[HSE] AgF2 (space group P41212): computed lowest direct bandgap = 2.61 eV; vs lab value: AgF2 (alpha-AgF2, Pbca): band gap = 2.2 eV (ceramic, spectroscopic ellipsometry)
[HSE] V₃K₂O₈ fresnoite: computed lowest direct bandgap = 3.12 eV, ρ = 2.79 g cm⁻³; vs lab value: optical gap = 0.5 eV (in the basal plane, ab-plane reflectance with Kramers-Kronig analysis)
[HSE] PdNiBa₂O₄ (space group P2₁/m, #11): computed lowest direct bandgap = 3.47 eV
[HSE06+D3] claudetite I (arsenic trioxide): computed lowest direct bandgap = 5.27 eV, ρ = 4.31 g cm⁻³, decomposition energy (negative if stable) = -113 meV per atom; vs lab value: band gap = 4.0 eV (monoclinic), density = 4020 kg/m³ (monoclinic (claudetite II))
[HSE] iron(III) niobate (space group C2/m, #12): computed lowest direct bandgap = 3.83 eV; vs lab value: FeNbO4 (alloy, Pbcn): band gap = 2.08 eV (photoelectrochemical spectral response)
[HSE06+D3] MgZn4Te5 (space group R3m): computed lowest direct bandgap = 2.44 eV, ρ = 5.40 g cm⁻³, decomposition energy (negative if stable) = 24 meV per atom
[HSE] orthorhombic zinc silicon nitride: computed lowest direct bandgap = 5.16 eV
[r²SCAN] MgTaO3 (space group Pbca): computed lowest direct bandgap = 1.32 eV
[HSE] MoFe₁₂Bi₁₁CsO₃₈ (space group Imm2, #44): computed lowest direct bandgap = 2.53 eV
[r²SCAN] WZrCaN₄ (space group Pnma, #62): computed lowest direct bandgap = 2.37 eV
[r²SCAN] Zr₃ScN₅ (space group R3, #146), spin-unpolarized: computed lowest direct bandgap = 0.49 eV
[HSE] HfLi₂TeO₆ (space group Pnn2, #34): computed lowest direct bandgap = 5.30 eV, computed electronic band gap Eg with SOC included = 5.28 eV; vs lab value: HfLi2TeO6 (R3): band gap = 3.98 eV (powder)
[HSE] CrFe₃O₆ (space group Cm, #8): computed lowest direct bandgap = 3.23 eV, ρ = 4.80 g cm⁻³, decomposition energy (negative if stable) = 32 meV per atom
[r2SCAN+U] Tc₃VTi₆O₂₀ (space group I4₁md, #109): computed lowest direct bandgap = 0.92 eV
[r2SCAN+rVV10] MnFeSnSe3 (space group P4/nmm): computed lowest direct bandgap = 0.44 eV
[HSE] Y₃CaK₃Te₇ (space group P3m1, #156): computed lowest direct bandgap = 1.57 eV, computed electronic band gap Eg with SOC included = 0.85 eV